{"formula": "Tl2BiSbTe4", "sg": "C2/m", "xc": "DFT-PBEsol", "length of lattice vector a [Å]": 15.59, "cell parameter along the b axis [Å]": 4.458, "unit cell dimension c [Å]": 7.723, "volumetric mass density [g/cm^3]": 7.842, "nearest-neighbor distance averaged over all atoms [Å]": 3.143, "angle between the a and c axes of the conventional cell [deg]": 99.48}
{"formula": "Ge3C", "sg": "#12", "case": "ε_biax = -2% in the (010) plane", "xc": "DFT-r2SCAN", "maximum distance from Ge to its first-shell neighbors [Å]": 2.101, "strain perpendicular to the (010) plane [%]": 0.975}
{"formula": "zinc tin nitride", "sg": "#115", "xc": "PBE+D3", "elastic stiffness coefficient c44 [GPa]": 92.98, "ν (Hill average)": 0.281, "speed of sound (longitudinal, polycrystalline) [km/s]": 5.851, "isotropic aggregate V_S [km/s]": 3.228, "elastic-constant Debye temperature T_D [K]": 444.9}
{"formula": "SiO2", "sg": "P6422", "xc": "GW (G₀W₀@PBEsol)", "calculated minimum vertical band gap [eV]": 8.874, "lab value": "SiO2 (P42/mnm): optical gap 8.75 eV (single crystal, 290 K, optical absorption threshold)"}